YScSe2 (space group R-3m) / MS-B86bl / E_form -1.67 eV atom⁻¹
Fr2CdH4 (space group I4/mmm) / DFT-HSE06 / unit-cell parameter a 4.486 Å / c 15.16 Å / density 6.122 g/cm^3 / average nearest-neighbor distance 2.355 Å / shortest H nearest-neighbour distance 1.927 Å / longest H bond length in the first coordination shell 2.243 Å
CrTa₄ (space group R-3m) / OFR2 / volume per atom 16.5 A^3/atom
AlTlCu₂Te₄ (space group I-42m) / DFT-r2SCAN / density 6.141 g/cm^3 / average nearest-neighbor distance 2.632 Å / unit-cell parameter a 6.196 Å / c 12.24 Å / average distance from the Tl site to its 4 nearest neighbors 2.903 Å
InSn₂Au (space group I-4m2) / DFT-r2SCAN / density 9.496 g/cm^3 / average nearest-neighbor distance 3.191 Å / unit-cell parameter a 4.740 Å / c 8.548 Å / average distance from the Sn site to its 12 nearest neighbors 3.245 Å
Hg₂SSe (space group P-4m2) / Stillinger-Weber (force field) / volume per atom 26.6 A^3/atom
GaAlIn₂B₂Sb₆ (space group P1) / PET-OMat-S (machine-learned potential) / elastic Debye temperature θ_D 252.6 K
RuIr₄ (space group I4/m) / DFT-r2SCAN / density of states within about 0.4 eV of the Fermi energy 0.879 states/eV per atom / highest Gamma-point phonon wavenumber of the calculated cell 217.9 1/cm
L12 GaFe₃, +1% biaxial strain in the (001) plane / DFT-HSE06 / volume per atom 12.6 A^3/atom [experiment: unstrained GaFe3 (Pm-3m): volume = 12.45 Å³/atom (diffraction)]
RhV₅Si₂ (space group P-4m2), on the lattice of V5RhGa2 / SOGGA / density of states within about 0.2 eV of the Fermi energy 0.741 states/eV per atom
Al₄GaPSb₄ (space group R3m) / DFT-HSE06 / calculated smallest valence-to-conduction band gap at the same k-point 0.798 eV
SiC (silicon carbide) (space group P-6m2), +0.5% uniaxial strain along [11-20] / DFT (LDA) / total energy per atom referenced to zero strain 0.477 meV per atom / σ_uniaxial (tensile > 0) 2.377 GPa